First-principles data

Within revPBE, SrGa2O4 (space group P21/c) is found to have a calculated direct gap E_g^dir of 3.08 eV.
Within DFT-HSE06, RhSb3 (space group Im-3) (on the r2SCAN structure) is found to have a calculated bandgap energy of 0.13 eV.
Within HSEsol, MoI2 (space group Cmce) is found to have a Mo spin magnetic moment m_s of 0.00 μB.
intermetallic Hf₂Au (space group I4/mmm) was studied in r2SCAN+D4, where its V/N equals 20.2 Å^3/atom. Experimentally, it has a volume of 20.19 Å³/atom (diffraction).